Simulation summary

[AM05] Sc2ZnAl in #123, biaxial ε∥ = +2%, (110) plane: computed E_gap = 0.00 eV
[r²SCAN] Sr2CuO2Se in #123: computed E_gap = 0.00 eV
[vdW-DF-cx] Ag6AsPS8 in Pm, -2.4% uniaxial strain along [100]: computed E_gap = 0.79 eV
[HSE] YVO4 in #13, with the lattice vectors of InVO4: computed E_gap = 3.74 eV [measured: unstrained YVO4 (zircon, I41/amd): band gap 3.8 eV (single crystal, optical absorption and reflectance)]
[HSE] HgZn5S6 in #156: computed E_gap = 1.98 eV
[LDA] TiMo2TaSi4 in #25, under uniaxial strain of +3% in the [010] direction: computed E_gap = 0.00 eV
[MS2] AlGaCO in #25: computed E_gap = 1.06 eV
[HSE] Li2CdI4 in #65: computed E_gap = 3.19 eV
[HSE] InGa2BSb4 in #6, under biaxial strain of +3% in the (001) plane, other dimensions fixed: computed E_gap = 0.00 eV
[HSE] TaPd6Sb in #123: computed E_gap = 0.00 eV
[LDA+SOC] ThOsH6 in #166, under biaxial strain of +3% in the (10-10) plane, other dimensions fixed: computed E_gap = 1.82 eV
[HSE] ZrAuGaSn in #2: computed E_gap = 0.00 eV
[HSE] In4Al2PN5 in #156: computed E_gap = 0.00 eV
[WC] SrAl2Te4 in I422, -0.75% biaxial strain in the (001) plane: computed E_gap = 1.41 eV
[r2SCAN+rVV10] Ga4Sb3P in #215: computed E_gap = 0.18 eV
[GGA-PBEsol] chalcopyrite MgSiP2, under uniaxial strain of -2.25% in the [001] direction, other dimensions fixed: computed E_gap = 1.01 eV [measured: unstrained MgSiP2 (chalcopyrite, I-42d): band gap 2.03 eV]
[LDA] Ir2ZnGa in #139: computed E_gap = 0.00 eV
[HSE] RuCoPbO6 in P312, at 6 GPa (remark: doubtful): computed E_gap = 1.16 eV
[HSE] Ge2STe in #8, biaxial ε∥ = +0.5%, (100) plane: computed E_gap = 1.03 eV
[HSE06+D3(BJ)] 1T-TaS2, under uniaxial strain of +2.4% in the [11-20] direction: computed E_gap = 0.00 eV
[HSE] La2S3 in C2/c: computed E_gap = 2.94 eV [measured: La2S3 (phase not stated): band gap 2.91 eV]
[HSEsol] CoAl in #198: computed E_gap = 0.54 eV [measured: CoAl (Pm-3m): band gap 0 eV (metallic, no gap)]
[LDA] WZr3Si3Ge in #6, with the lattice vectors of WTi3Si3Ge: computed E_gap = 0.00 eV
[HSE] zinc-blende AlP, biaxial ε∥ = +3%, (111) plane: computed E_gap = 2.13 eV [measured: unstrained AlP (F-43m): band gap 2.42 eV (298 K)]